According to r2SCAN meta-GGA, SrRh6As4 (strontium rhodium arsenide) (P-6m2, hexagonal) (remark: metallic, and in good metals electrons carry most of the heat) has an electronic thermal conductivity by Wiedemann Franz at 300 K of 13 W/(m K), a bulk over shear modulus of 2.71, a longitudinal sound speed of 5.29 km/s, a transverse sound speed of 2.63 km/s, a mean sound speed of 2.95 km/s, a Debye temperature of 350 K and a minimum lattice thermal conductivity of 0.93 W/(m K). According to r2SCAN meta-GGA, the Sc-Zn-In compound ScZnIn2 (P4/mmm, tetragonal) (remark: metallic, and in good metals electrons carry most of the heat) has an electronic thermal conductivity by Wiedemann Franz at 300 K of 72 W/(m K), a bulk over shear modulus of 1.56, a longitudinal sound speed of 4.46 km/s, a transverse sound speed of 2.62 km/s, a mean sound speed of 2.91 km/s, a Debye temperature of 318 K and a minimum lattice thermal conductivity of 0.73 W/(m K). According to r2SCAN meta-GGA, half-Heusler MgPdSb (F-43m) (remark: metallic, and in good metals electrons carry most of the heat) has an electronic thermal conductivity by Wiedemann Franz at 300 K of 71 W/(m K), a bulk over shear modulus of 2.84, a longitudinal sound speed of 4.45 km/s, a transverse sound speed of 2.18 km/s, a mean sound speed of 2.45 km/s, a Debye temperature of 265 K and a minimum lattice thermal conductivity of 0.65 W/(m K). Experiment gives it a Debye temperature of 282 K (polycrystal, calorimetric, low-temperature heat capacity). At the r2SCAN meta-GGA level, WIr5Al4 (P4/mmm) (remark: metallic, and in good metals electrons carry most of the heat) shows an electronic thermal conductivity by Wiedemann Franz at 300 K (PBEsol) of 70 W/(m K), a bulk over shear modulus of 1.82, a longitudinal sound speed of 5.57 km/s, a transverse sound speed of 3.14 km/s, a mean sound speed of 3.49 km/s, a Debye temperature of 434 K and a minimum lattice thermal conductivity of 1.2 W/(m K). According to r2SCAN meta-GGA, Sc4ZrZn (P4/mmm) (remark: metallic, and in good metals electrons carry most of the heat) has an electronic thermal conductivity by Wiedemann Franz at 300 K of 8.5 W/(m K), a bulk over shear modulus of 1.65, a longitudinal sound speed of 5.35 km/s, a transverse sound speed of 3.10 km/s, a mean sound speed of 3.44 km/s, a Debye temperature of 362 K and a minimum lattice thermal conductivity of 0.80 W/(m K). At the r2SCAN meta-GGA level, SrAu2Si2 (I4/mmm) (remark: metallic, and in good metals electrons carry most of the heat) shows an electronic thermal conductivity by Wiedemann Franz at 300 K of 44 W/(m K), a bulk over shear modulus of 3.98, a longitudinal sound speed of 3.53 km/s, a transverse sound speed of 1.53 km/s, a mean sound speed of 1.73 km/s, a Debye temperature of 188 K and a minimum lattice thermal conductivity of 0.49 W/(m K). At the r2SCAN meta-GGA level, CrB-type HfNi (remark: metallic, and in good metals electrons carry most of the heat) shows an electronic thermal conductivity by Wiedemann Franz at 300 K of 28 W/(m K), a bulk over shear modulus of 4.68, a longitudinal sound speed of 4.11 km/s, a transverse sound speed of 1.68 km/s, a mean sound speed of 1.90 km/s, a Debye temperature of 224 K and a minimum lattice thermal conductivity of 0.65 W/(m K). According to r2SCAN meta-GGA, the Y-Pt-Cu-Al compound Y2PtCuAl4 (Amm2, orthorhombic) (remark: metallic, and in good metals electrons carry most of the heat) has an electronic thermal conductivity by Wiedemann Franz at 300 K of 34 W/(m K), a bulk over shear modulus of 1.55, a longitudinal sound speed of 5.50 km/s, a transverse sound speed of 3.24 km/s, a mean sound speed of 3.59 km/s, a Debye temperature of 404 K and a minimum lattice thermal conductivity of 0.95 W/(m K). At the r2SCAN meta-GGA level, the Ca-In compound Ca2In (Pnma, orthorhombic) (remark: metallic, and in good metals electrons carry most of the heat) shows an electronic thermal conductivity by Wiedemann Franz at 300 K of 6.6 W/(m K), a bulk over shear modulus of 1.67, a longitudinal sound speed of 3.99 km/s, a transverse sound speed of 2.30 km/s, a mean sound speed of 2.56 km/s, a Debye temperature of 239 K and a minimum lattice thermal conductivity of 0.47 W/(m K). At the r2SCAN meta-GGA level, the La-Zn-In compound La2ZnIn3 (Cm, monoclinic) (remark: metallic, and in good metals electrons carry most of the heat) shows an electronic thermal conductivity by Wiedemann Franz at 300 K (PBEsol) of 5.2 W/(m K), a bulk over shear modulus of 1.54, a longitudinal sound speed of 3.93 km/s, a transverse sound speed of 2.32 km/s, a mean sound speed of 2.57 km/s, a Debye temperature of 256 K and a minimum lattice thermal conductivity of 0.53 W/(m K). At the r2SCAN meta-GGA level, SrZn2GaSi (strontium zinc gallium silicide) (I4mm, tetragonal) (remark: metallic, and in good metals electrons carry most of the heat) shows an electronic thermal conductivity by Wiedemann Franz at 300 K of 46 W/(m K), a bulk over shear modulus of 1.28, a longitudinal sound speed of 5.02 km/s, a transverse sound speed of 3.11 km/s, a mean sound speed of 3.43 km/s, a Debye temperature of 379 K and a minimum lattice thermal conductivity of 0.86 W/(m K). At the r²SCAN+rVV10 level, the Sr-Rh-Ga compound Sr2RhGa (R3m, rhombohedral) (remark: metallic, and in good metals electrons carry most of the heat) shows an electronic thermal conductivity by Wiedemann Franz at 300 K (r2SCAN) of 34 W/(m K), a bulk over shear modulus of 3.16, a longitudinal sound speed of 3.08 km/s, a transverse sound speed of 1.45 km/s, a mean sound speed of 1.64 km/s, a Debye temperature of 153 K and a minimum lattice thermal conductivity of 0.33 W/(m K).